Calculated properties

According to PBEsol, a (11-20)-oriented surface of trigonal platinum nickel silicide (PtNi<sub>2</sub>Si<sub>6</sub>) (P-3m1) (5.9 Å film) (remark: doubtful: it includes the strain energy of another functional's geometry) has a surface energy of 1.48 J m⁻².

At the PET-OMat-S (machine-learned potential) level, sphalerite-type CdTe shows a mean atomic volume of 36.4 Å³/atom. As measured, it has a volume of 34.01 Å³/atom (diffraction).

At the PBEsol level, K4AgAuAs2 (C2/m) shows a bulk modulus of 23 GPa.

At the PBEsol level, trigonal Se1 Te2 Zn3 (P3m1) shows a bulk modulus of 54 GPa.

At the PBEsol level, a Bi-for-Sn substitution (Bi<sub>Sn</sub>) in a sheet of platinum zirconium tin selenide (PtZrSnSe<sub>6</sub>) (1 in 4) shows an E<sub>vac</sub> − E<sub>F</sub> of 5.77 eV.

At the PBEsol level, a neutral Se antisite on the Ag site (Se<sub>Ag</sub>) in tetragonal ordered NaAgSe<sub>0.25</sub>S<sub>0.25</sub>Te<sub>0.5</sub> (I4mm) (24-atom cell, from the pure elements) shows a ΔE<sub>f</sub> of 1.07 eV.

According to r²SCAN, orthorhombic ordered Sn<sub>0.25</sub>Si<sub>0.75</sub> (Pmn2<sub>1</sub>) has a theoretical direct gap E<sub>g</sub>,dir of 0.454 eV.

At the PBEsol level, a (010)-oriented surface of orthorhombic hafnium phosphide (Hf<sub>3</sub>P<sub>2</sub>) (Pnma) (7.1 Å film) shows a DOS within ~0.2 eV of E<sub>F</sub> of 0.693 states/eV per atom.